Computed values

C8H8N2S2 in C2/c, at 3 GPa
functional: revPBE0
calculated band gap: 2.49 eV

Mg4Sn3S7 in Imm2
functional: r2SCANh
calculated band gap: 0.74 eV

Rh5Cu3 in Cmmm, on the lattice of Pt5Cu3
functional: GGA-PBEsol
calculated band gap: 0.00 eV

YPt2Ge2 in P4/nmm, external pressure of 9 GPa
functional: rev-vdW-DF2
calculated band gap: 0.00 eV

BaB2F8 in P-3m1, keeping the SrB2F8 lattice
functional: HSE
calculated band gap: 10.60 eV

Pd6BiTe2 in I4mm
functional: HSE12
calculated band gap: 0.00 eV

FeCo6Ge in P-6m2
functional: LDA
calculated band gap: 0.00 eV

RuPt4NiGe4 in Amm2
functional: HSE
calculated band gap: 0.00 eV

MgSnSi2O7 in C2, keeping the MgTiSi2O7 lattice
functional: sX-LDA
calculated band gap: 5.70 eV

TiTa2Cu in P4mm
functional: HSE
calculated band gap: 0.00 eV

orthorhombic GeSe, +3% biaxial strain in (001), no Poisson relaxation
functional: HSE
calculated band gap: 1.61 eV
measured: unstrained GeSe (Pnma): band gap = 1.0 eV (single crystal, optical absorption)

BaMoSe3 in Pm-3m
functional: HSE12
calculated band gap: 0.00 eV